Computed values

Compound, Symmetry, Case, experimental value, Functional, Remark, Result
W2SeS3, Cmce, -, -, HSE06, -, calculated Eg (direct) 2.00 eV; calculated Eg (with SOC) 1.46 eV
Cs2NaYBr6, R-3m, (01-12) surface, -, r2SCAN, -, surface energy 0.12 J/m^2
HfSnO4, Pnc2, -, -, r2SCAN+rVV10, -, calculated Eg (direct) 3.77 eV
Sc2Hf4Ta2C7O, R-3m, no spin, -, r2SCAN, -, density 11.00 g cm⁻³; crystal binding energy relative to isolated atoms 7.89 eV atom⁻¹; total DOS at the Fermi energy 0.172 per eV per atom
SrScHf2N4, R-3m, (01-15) surface, -, r2SCAN, -, surface energy 1.51 J/m^2
Cu3Nb7O19, P2_1, -, -, r2SCAN+U, -, formation energy per atom -2.60 eV atom⁻¹
Ti5AlBi3, P63/mcm, -, -, r2SCAN, -, net magnetization 0.00 Bohr magnetons per atom
Ta3Si, Cmcm, -, "Ta3Si (PTi3 type, P42/n): density = 14.11 g/cm³", r2SCAN, -, density 14.05 g cm⁻³; energy relative to competing phases 45 meV per atom; crystal binding energy relative to isolated atoms 7.57 eV atom⁻¹; total DOS at the Fermi energy 0.43 per eV per atom
Li7AlNb2O10, P2/c, -, -, r2SCAN, -, formation energy per atom -2.65 eV atom⁻¹
ordered Ta0.8Nb0.2Re, R-3m, -, -, r2SCAN, -, formation energy per atom -0.48 eV atom⁻¹
Sc4Ti15WN20, P4/m, neutral missing nitrogen atom, -, r2SCAN, -, vacancy-induced change in total magnetic moment 0.00 Bohr magnetons
ordered ZnPtW1.5Mo0.5S8, Cmm2, -, -, r2SCAN+rVV10, -, V/N 25.5 Å³/atom
K2Mo2O7 (dipotassium dimolybdate), C2/m, -, K2Mo2O7 (P-1): volume = 15.79 Å³/atom (diffraction), r2SCAN, -, V/N 20.2 Å³/atom
AgCuI2, I-42d, (110) surface, -, r2SCAN+rVV10, perhaps lowered by a distortion, surface energy 0.19 J/m^2
MgZnO2, Pmmn, -, -, r2SCAN+rVV10, -, modulus of rigidity 100 GPa; modulus of elasticity 253 GPa
Rb2NaYH6, Fm-3m, (100) surface, -, r2SCAN, -, surface energy 0.28 J/m^2
Cd5Sn3Ge2N10, Pna21, -, -, r2SCAN, -, modulus of elasticity 156 GPa
ordered Sn0.25Ge0.75O2, Cmmm, -, -, r2SCAN, -, net magnetization 0.00 Bohr magnetons per atom
Hf3Ta5C6N3, P-31m, -, -, r2SCAN, -, V/N 11.8 Å³/atom
Li2MgCl4, Fd-3m, (210) surface, -, r2SCAN+rVV10, -, surface energy 0.41 J/m^2
Ti2NbBC2O, P-3m1, (0001) surface, -, r2SCAN, -, surface energy 0.06 J/m^2
Ni2GeO4, Fd-3m, -, bulk modulus = 203 GPa, r2SCAN+U, -, bulk elastic modulus 208 GPa
Hf3Ge, I-4, -, -, PBEsol, -, density 12.76 g cm⁻³; energy relative to competing phases 29 meV per atom; total DOS at the Fermi energy 0.99 per eV per atom
Mn3O2(TeO3)2, C2, -, -, r2SCAN+rVV10, -, V/N 13.4 Å³/atom
Sn12Ge4O31S, Fmm2, -, -, HSE06, -, density 6.70 g cm⁻³
kesterite Cu2BeSnSe4, -, -, -, HSE06, -, calculated Eg (direct) 1.30 eV; density 5.45 g cm⁻³; energy relative to competing phases -3 meV per atom
CuGe6Te7, P-1, -, -, r2SCAN+rVV10, -, formation energy per atom -0.04 eV atom⁻¹
CuGaTeSe, I212121, -, -, HSE06 with spin-orbit coupling, -, minimum direct gap minus fundamental gap from HSE06 with spin-orbit coupling 0.00 eV; spin–orbit lowering of the HSE06 gap Eg 0.17 eV
Mg3Sc5N7, R3m, -, -, r2SCAN, -, net magnetization 0.00 Bohr magnetons per atom
PdAu19Tl9PbAs4P16, Pm, -, -, r2SCAN, -, modulus of rigidity 24 GPa; modulus of elasticity 66 GPa
Sr5GdMg6O11N, P-1, -, -, r2SCAN, -, calculated bandgap energy 2.26 eV
Lu5W2N5, I4/mmm, compare: mixture, -, LDA, -, DFT-LDA atomic volume 13.17 Å³/atom; E_f (LDA) -1.739 eV atom⁻¹